First-principles data

compound; symmetry; method; remark; highest Γ-point phonon frequency [cm-1]; experiment
TbMnO3; Pnma; r2SCAN+D3; without LO-TO splitting; 655; highest zone-centre phonon = 644.4 cm⁻¹ (orthorhombic perovskite, single crystal, 300 K, far-infrared reflectivity)
orthorhombic GdFeO₃; Pnma, orthorhombic; r2SCAN+D3; without LO-TO splitting; 634; highest zone-centre phonon = 640.5 cm⁻¹ (powder, 80 K, Raman)
cubic GaSb; -; optB88-vdW; without LO-TO splitting; 210; highest zone-centre phonon = 226 cm⁻¹ (by Raman scattering, on a bulk sample)
cadmoselite (CdSe); -; BLYP; without LO-TO splitting; 162; -